Calculated properties

crystal & space group & case & theory & result & measured \\
\hline
KInS$_{2}$ & #15 & - & revTPSS & volume 28.8 Å³/atom & volume = 27.91 Å³/atom (diffraction) \\
LiGaO2 & Pna21 & - & LAK & formation energy -2.27 eV/atom & - \\
BiMn2O5 & Pbam & - & PBE0 & volume 11.6 Å³/atom & volume = 11.59 Å³/atom (diffraction) \\
NaCl-type ytterbium(III) phosphide & - & - & DFT (r2SCAN) & formation energy -1.44 eV/atom & - \\
cubic cobalt diselenide & #205 & - & DFT (PBEsol) & formation energy -0.37 eV/atom & formation enthalpy = -92.5 kJ/mol (298.15 K, from cell measurements at 343 to 431 K, electrochemical cell) \\
weissbergite (thallium antimony disulfide) & #2 & structure from r2SCAN with the rVV10 vdW correction & QSGW & calculated band gap 2.43 eV & band gap = 1.56 eV (300 K, indirect, reflectivity) \\
rock salt lithium chloride & #225 & - & rVV10 & isotropic shear modulus 22.8 GPa; isotropic Young's modulus 56.6 GPa; isotropic Poisson's ratio 0.240; elastic constant C11 61.2 GPa; elastic constant C12 23.8 GPa; elastic constant C13 23.8 GPa & shear modulus = 19.23 GPa (rock salt, 295 K, Hill average of measured single-crystal constants, ultrasonic pulse), Young's modulus = 47.97 GPa (NaCl structure, polycrystal, 298 K, Voigt-Reuss-Hill average of single-crystal constants, from single-crystal elastic constants), Poisson's ratio = 0.248 (NaCl structure, polycrystal, 298 K, Voigt-Reuss-Hill average of single-crystal constants, from single-crystal elastic constants), C11 = 49.4 GPa (300 K), C12 = 23.1 GPa (single crystal, 295 K) \\
LaNi12B6 & Cmc21 & - & vdW-DF3-opt2 & magnetic moment 0.00 μB/atom & - \\
C15 LaRu$_{2}$ & #227 & - & AM05 & formation energy -0.04 eV/atom & - \\
cesium vanadium trioxide (CsVO$_{3}$) & #57 & - & DFT (r2SCAN) & lattice constant a 5.458 Å; lattice constant b 12.305 Å; lattice constant c 5.783 Å & a = 5.393, b = 12.249, c = 5.786 Å (diffraction, on the paper's own axes) \\
PbVO$_{2}$(SeO$_{3}$)F & #61 & r2SCAN-optimized structure & an optimally tuned hybrid with spin-orbit coupling & calculated band gap 4.73 eV & PbVO2(SeO3)F (orthorhombic): band gap = 2.69 eV \\
lutetium manganite (LuMnO$_{3}$) & #185 & - & r2SCAN+D4 & isotropic shear modulus 81.0 GPa; isotropic Young's modulus 211 GPa; isotropic Poisson's ratio 0.304; elastic constant C11 243 GPa; elastic constant C12 127 GPa; elastic constant C13 134 GPa & - \\